compound & space group & functional & remark & mean atomic volume [Å3/atom] & measured \\
\hline
Ag$_2$SeO$_4$ & No. 70 & DFT (PBEsol) & doubtful: it relaxed to a cell whose proportions differ from the given one's by over 8% & 14.5 & volume = 14.60 Å³/atom (diffraction) \\
WSO$_2$ & No. 65 & PET-MAD-S 1.6 (machine-learned potential) & - & 18.2 & - \\
MnPd & No. 123 & DFT (PBEsol) & not the ground state & 14.4 & volume = 14.84 Å³/atom (diffraction) \\
Rb$_2$PtH$_6$ & No. 225 & PET-MAD-S 1.6 (machine-learned potential) & - & 17.0 & - \\
BaS2 & C2/c & optB88-vdW & - & 30.3 & volume = 29.04 Å³/atom (diffraction) \\
ordered Sr$_{0.5}$Ca$_{0.5}$MoO$_4$ & No. 82 & r2SCAN meta-GGA & - & 13.8 & - \\
CoCu$_2$Al$_4$ & No. 12 & r2SCAN+rVV10 & - & 13.1 & - \\
B2 TiCo & - & r2SCAN meta-GGA & - & 13.4 & - \\
HfSnSe4 & P-1 & vdW-DF-C09 & - & 25.3 & - \\
InGa3P2As2 & Cm & PET-OMAD-S (machine-learned potential) & - & 22.7 & - \\
WRuNi$_2$ & No. 123 & HSEsol & - & 12.1 & - \\
BaPb$_3$Se$_4$ & No. 123 & DFT (PBEsol) & - & 30.2 & - \\